DFT results

When monoclinic CuCo4IrMoW (Pm) is calculated with r2SCAN meta-GGA, the average volume per atom is 12.1 Å³ per atom.
We ran EAM (force field) on triclinic MoTaW12 (P-1) and found that its average volume per atom is 16.0 Å³ per atom.
When triclinic Al6In3Zn (P1) is calculated with DFT (PBE), the average volume per atom is 20.8 Å³ per atom.
We ran MACE-MPA-0 (machine-learned potential) on monoclinic Al2Ga2In2SbAs5 (C2) and found that its average volume per atom is 26.5 Å³ per atom.
When monoclinic HgMgCd2S2Se2 (Pm) is calculated with PET-OMat-S (machine-learned potential), the average volume per atom is 27.4 Å³ per atom.
When triclinic GaSc2YN4 (P1) is calculated with PET-MAD-S 1.6 (machine-learned potential), the average volume per atom is 11.8 Å³ per atom.
When tetragonal AlBP2 (P-4m2) is calculated with DFT (PBE), the average volume per atom is 16.0 Å³ per atom.
When Cd4TeSe3 (P-43m) is calculated with DFT-LDA, the average volume per atom is 28.7 Å³ per atom.
We ran PET-OMat-S (machine-learned potential) on rhombohedral tetratin triphosphide (R-3m) and found that its average volume per atom is 24.3 Å³ per atom.
When monoclinic CdPb5Te6 (C2/m) is calculated with MACE-MPA-0 (machine-learned potential), the average volume per atom is 34.2 Å³ per atom.
When monoclinic Cr2Ti3N5 (C2/m) is calculated with DFT (PBEsol), the average volume per atom is 8.9 Å³ per atom.
We ran MACE-MPA-0 (machine-learned potential) on rhombohedral PdCo3Si4 (R3) and found that its average volume per atom is 11.5 Å³ per atom.
We ran DFT-LDA on HgCdTe2 (I-42d) and found that its average volume per atom is 33.5 Å³ per atom.
When hexagonal YLaH6O6 (P-6) is calculated with SevenNet-0 (machine-learned potential), the average volume per atom is 9.7 Å³ per atom.
We ran r2SCAN meta-GGA on α-quartz silicon(IV) oxide and found that its average volume per atom is 12.6 Å³ per atom. Experiment gives it a volume of 12.58 Å³/atom (298 K, diffraction).
When orthorhombic Ge7Sn2Si (Imm2) is calculated with GFN1-xTB (tight binding), the average volume per atom is 25.4 Å³ per atom.
When hexagonal NbHfN2 (P-6m2) is calculated with PET-OMAD-S (machine-learned potential), the average volume per atom is 10.9 Å³ per atom.
We ran DFT (PBEsol) on orthorhombic lutetium sesquiselenide (Immm) and found that its average volume per atom is 26.4 Å³ per atom.
When TiGeSi (F222) is calculated with DFT (PBE), the average volume per atom is 15.1 Å³ per atom.
When tetragonal Pt2Pd2SiGe3 (I4mm) is calculated with r2SCAN meta-GGA, the average volume per atom is 15.6 Å³ per atom.
We ran PET-OMat-S+D3(BJ) (machine-learned potential) on trigonal Ga3InN4 (P3m1) and found that its average volume per atom is 12.5 Å³ per atom.
We ran DFT (PBEsol) on monoclinic SnSiGeN4 (Pm) and found that its average volume per atom is 12.9 Å³ per atom.
We ran DFT (PBE) on rhombohedral monocalcium silicate (R-3c) and found that its average volume per atom is 14.3 Å³ per atom. Experiment gives CaSiO3 (P-1) a volume of 13.26 Å³/atom (diffraction).
We ran DFT (PBEsol) on orthorhombic Sn8AuPd (C222) and found that its average volume per atom is 24.2 Å³ per atom.
When cubic Li5Na3Se4 (P-43m) is calculated with DFT (PBE), the average volume per atom is 21.6 Å³ per atom.
When CaAu2O4 (I41/a) is calculated with revPBE, the average volume per atom is 13.8 Å³ per atom. As measured, CaAu2O4 (I41/a) has a volume of 12.86 Å³/atom (diffraction).
We ran MACE-MPA-0 (machine-learned potential) on orthorhombic disodium selenate (Fddd) and found that its average volume per atom is 14.7 Å³ per atom. Experiment gives it a volume of 13.94 Å³/atom (diffraction).
We ran PET-OMat-S (machine-learned potential) on A15 PtMo3 (Pm-3n) and found that its average volume per atom is 15.7 Å³ per atom. Experiment gives it a volume of 15.50 Å³/atom (diffraction).
We ran rev-vdW-DF2 on monoclinic Nb3Se5S (Cm) and found that its average volume per atom is 21.9 Å³ per atom.
When rhombohedral ZrHf5N8 (R-3m) is calculated with DFT (PBEsol), the average volume per atom is 13.0 Å³ per atom.
We ran DFT (PBE) on rhombohedral AlSc3O6 (R3) and found that its average volume per atom is 11.0 Å³ per atom.
We ran DFT (PBE) on tetragonal MgSnO2 (P4/nmm) and found that its average volume per atom is 14.3 Å³ per atom.